Simulation summary

We ran DFT (PBEsol) on Zn5MgTe6 (Pmm2) and found that its volume is 29 Å³ per atom.
We ran PET-OMat-S (machine-learned potential) on Pb2SiGe3 (Cm) (uniaxial strain ∥ [001]: +1.2%) and found that its volume is 29 Å³ per atom.
We ran DFT (PBEsol) on ZrHf2Sr3O9 (P4/mmm) ((001) biaxial strain, ε = +3%) and found that its volume is 15 Å³ per atom.
We ran DFT (r2SCAN) on Bi2Mg2Ca (P-3m1) and found that its volume is 30 Å³ per atom. Experimentally, it has a volume of 29.57 Å³/atom (173 K, diffraction).
We ran DFT (r2SCAN) on MgSrBr4 (P4/mmm) and found that its volume is 30 Å³ per atom.
When IrNiGe (P4/nmm) is calculated with DFT (PBEsol), the volume is 13 Å³ per atom.
We ran PET-OMat-S (machine-learned potential) on ZrSrSe3 (P63/mmc) and found that its volume is 28 Å³ per atom.
We ran DFT (PBE) on NiFe8TbSi2 (I41/amd) and found that its volume is 13 Å³ per atom.